Simulation summary

| Formula | Space group | System | Theory | Remark | Result | expt. |
|---|---|---|---|---|---|---|
| Co4NiSi10 | Immm, #71 | under biaxial strain of -0.8% in the (001) plane | MACE-MPA-0 (machine-learned potential) | - | strain energy 1.802 meV atom⁻¹; ⟨σ∥⟩ (tension positive) -2.829 GPa | - |
| TaSbO5 | I4mm, #107 | - | PW91 | doubtful | orientationally averaged effective hole mass (harmonic average) 1.534 m0 | - |
| GeSi2 | Imm2 | +1.6% biaxial strain in the (001) plane, other dimensions held | HSE06@PBE | - | calculated direct gap Eg,dir 1.642 eV | - |
| beta-KP2BiSe6 | - | - | PBE | - | volume per atom 29.2 Å³/atom | volume 27.13 Å³/atom (diffraction) |
| SnCdSSe | P4/mmm, #123 | - | HSE03 | - | calculated band gap Eg 0.00 eV | - |
| ordered GeSe0.375Te0.625 | Cm, #8 | under biaxial strain of +1.5% in the (001) plane | PBEsol | - | strain energy 2.284 meV atom⁻¹; ⟨σ∥⟩ (tension positive) 1.085 GPa | - |
| ZrSiN2O | Cc, #9 | - | PBEsol | - | orientationally averaged effective hole mass (harmonic average) 1.827 m0 | - |
| GeSb2S2Te2 | - | two-dimensional (2D) nanosheet, in-plane εxx = εyy = +0.8% | rVV10 | - | orientationally averaged effective hole mass (harmonic average) 1.564 m0; strain energy 0.944 meV atom⁻¹; average in-plane stress σ2D (+ tensile, − compressive) 0.888 N/m | - |
| TiTaCoAl3 | Amm2, #38 | under biaxial strain of +2.25% in the (010) plane | PET-OMat-S (machine-learned potential) | - | volume per atom 15.3 Å³/atom | - |
| WTiMo2Te8 | Cm, #8 | under biaxial strain of +1.5% in the (100) plane | rev-vdW-DF2 | - | a-axis lattice constant 28.02 Å; b-axis lattice constant 3.623 Å; unit-cell parameter c 6.308 Å; crystal density 7.688 g cm⁻³; ⟨dNN⟩ 2.748 Å; min. W–1NN distance 2.751 Å | - |
| YGaN2 | P4/mmm, #123 | in the unit cell of YInN2 | PBE | - | elastic stiffness coefficient c33 160.4 GPa; elastic stiffness coefficient c44 89.31 GPa | - |
| Sr2TiRuO6 | P4/mmm | -1.5% biaxial strain in the (001) plane | SevenNet-0 (machine-learned potential) | - | volume per atom 12.2 Å³/atom | - |
| Ga2AlAs3 | Cm, #8 | ordered Cm structure with 44% unlike-atom pairs | GFN1-xTB (tight binding) | - | volume per atom 23.2 Å³/atom | - |
| Y3GeN3O2 | Fmm2, #42 | under biaxial strain of +0.75% in the (001) plane | CHGNet 0.3.0 (machine-learned potential) | - | strain energy 0.831 meV atom⁻¹; ⟨σ∥⟩ (tension positive) 1.394 GPa | - |
| TaSi3C2Ge2 | P3m1, #156 | at a pressure of 6 GPa | rSCAN | - | electronic density of states near the Fermi level (within about 0.2 eV) 0.421 states/eV per atom | - |
| SrFeO2 | P4/mmm | - | PET-OMat-S (machine-learned potential) | - | lowest optical-branch frequency at the BZ center (negative for an imaginary mode) -209.5 cm-1 | - |